We ran SevenNet-l3i5 (machine-learned potential) on orthorhombic Na2SiO3 [Cmc21, #36] and found that its volume is 13.3 Å³/atom. Experimentally, Na2SiO3 (Cmc21) has a volume of 12.58 Å³/atom (diffraction). When the (100) face of stishovite (SiO2) [P42/mnm, #136] (6.3 Å thin film) is calculated with HSE06@PBE, the electron affinity is 3.48 eV. Experiment gives SiO2 (phase not stated) an electron affinity of 0.9 eV. We ran hybrid DFT (HSE06) on a sheet of triclinic Hf4TiSnS12 [P-1, #2] (1L nanosheet) and found that its calculated band gap is 1.42 eV. When the (001) face of beta-SnF2 (8.2 Å thin film) is calculated with DFT (PBE) (remark: doubtful: it includes the strain energy of another functional's geometry), the surface energy is 0.19 J/m2. When a sheet of rhombohedral Sb2S3 [R-3m, #166] (3 ML) is calculated with r2SCAN+D3(BJ), the electron affinity is 5.05 eV. When tetragonal SrCaHfRuO6 [I-4, #82] is calculated with PBE+rVV10L, the density of states within about 0.4 eV of the Fermi level is 0.294 states/eV per atom, the spin polarisation near the Fermi level is -76.37 % and the largest spin moment on one atom is 1.401 μB. When a (11-20) film of GaP (thickness ~8 Å, Sb replacing the outermost P atoms) is calculated with DFT (PBE), the electron affinity is 3.68 eV. When wurtzite SiGe [P63mc] is calculated with DFT (PBEsol), the calculated widest gap near the Fermi level is 0.349 eV and the calculated gap between filled and empty levels is 0.349 eV. As measured, Si0.5Ge0.5 (alloy, amorphous) has an optical gap of 1.45 eV (film, hydrogenated a-Si,Ge:H, about 50 at.% Ge, glow discharge, Tauc plot).